Computed values

Q: What does r2SCAN give for indium antimony telluride (P-3m1, No. 164)?
A: The V/N is 29.4 Å3/atom.

Q: What does r2SCAN+rVV10 give for CuAgSn (P4/nmm, No. 129)?
A: The V/N is 19.3 Å3/atom.

Task: estimate the BEEF-vdW result for CaLaInSn (F-43m, No. 216).
Answer: V/N 30.6 Å3/atom

Q: What does PBEsol give for lithium indium ditelluride (P-3m1, No. 164) (at 4 GPa)?
A: The V/N is 23.9 Å3/atom.

Task: estimate the rMS-RPBEl result for Sr2AuP (R-3m, No. 166).
Answer: V/N 33.3 Å3/atom

Task: estimate the PBEsol result for RbVCl6 (R-3, No. 148).
Answer: V/N 25.4 Å3/atom

Q: What does PBEsol give for Ba2AgAu4Sb3 (P-4m2, No. 115)?
A: The V/N is 25.1 Å3/atom.

Q: What does HSE06 give for TaTiGeSi3 (C2, No. 5)?
A: The V/N is 14.6 Å3/atom.

Task: estimate the r2SCAN result for NaLi2Tl2Br5 (Cm, No. 8).
Answer: V/N 28.9 Å3/atom

Task: estimate the MACE-MPA-0 (machine-learned potential) result for CaFePtSi2 (I-4m2, No. 119).
Answer: V/N 16.5 Å3/atom

Q: What does EAM (force field) give for Ta5Mo (P4/mmm, No. 123)?
A: The V/N is 17.6 Å3/atom.

Task: estimate the optPBE-vdW result for In5P2As2Sb (Cm, No. 8) (under uniaxial strain of +1.6% in the [100] direction).
Answer: V/N 30.2 Å3/atom

Task: estimate the MACE-MPA-0 (machine-learned potential) result for ordered Si0.1Ge0.9 (I-4m2, No. 119).
Answer: V/N 23.0 Å3/atom

Q: What does r2SCAN give for TaMo2WN4 (Amm2)?
A: The V/N is 10.3 Å3/atom.

Task: estimate the r2SCAN+rVV10 result for SnSi6C (Pm, No. 6) (-0.75% biaxial strain parallel to (100)).
Answer: V/N 18.2 Å3/atom

Q: What does r2SCAN give for In4AlP4Bi (Imm2, No. 44)?
A: The V/N is 26.7 Å3/atom.

Q: What does PET-OMAD-S (machine-learned potential) give for SiS2 (P3221) (at 3 GPa)?
A: The V/N is 19.5 Å3/atom.
When SiS2 (I-42d) at ambient pressure is measured, the volume is 21.34 Å³/atom (diffraction).

Task: estimate the PBEsol result for RhCu3 (P-6m2, No. 187).
Answer: V/N 12.1 Å3/atom

Q: What does LAK give for ordered Ba0.5Ca0.5S (R-3m, No. 166) (-0.8% biaxial strain parallel to (0001))?
A: The V/N is 28.2 Å3/atom.

Task: estimate the HSEsol result for EuGe2-type barium silicide.
Answer: V/N 24.7 Å3/atom
Measurements on it find a volume of 25.20 Å³/atom (diffraction).

Q: What does r2SCAN give for caesium lead chloride (Cmcm, No. 63)?
A: The V/N is 34.2 Å3/atom.
Experimentally, CsPbCl3 (Pm-3m) has a volume of 35.22 Å³/atom (diffraction).

Task: estimate the r2SCAN result for Al5P3Se3 (Pmm2, No. 25).
Answer: V/N 22.5 Å3/atom

Q: What does r2SCAN-L give for In4PN2Sb (P-4m2, No. 115)?
A: The V/N is 22.3 Å3/atom.

Task: estimate the PET-OMAD-S (machine-learned potential) result for ordered Ga0.5Al0.5P (R3m, No. 160).
Answer: V/N 20.3 Å3/atom

Q: What does PET-OMAD-S (machine-learned potential) give for HfZr2C2 (C2/m, No. 12)?
A: The V/N is 15.1 Å3/atom.

Task: estimate the HSE06 result for Pb4HgS3Se2 (I4mm, No. 107).
Answer: V/N 26.8 Å3/atom

Task: estimate the r2SCAN result for SrMn2H6 (P6/mmm).
Answer: V/N 10.2 Å3/atom

Q: What does EAM (force field) give for Cu5NiCo2 (I4/mmm, No. 139)?
A: The V/N is 11.5 Å3/atom.

Task: estimate the PBEsol result for SrIn2Se4 (I422, No. 97).
Answer: V/N 28.3 Å3/atom

Task: estimate the LDA result for LiHgI3 (C2/m, No. 12).
Answer: V/N 33.8 Å3/atom

Q: What does r2SCAN give for AgGaGeSe4 (I-4, No. 82) (under uniaxial strain of +2.4% in the [100] direction)?
A: The V/N is 25.7 Å3/atom.

Q: What does HSE06 give for Ga4N3P (Pm)?
A: The V/N is 13.3 Å3/atom.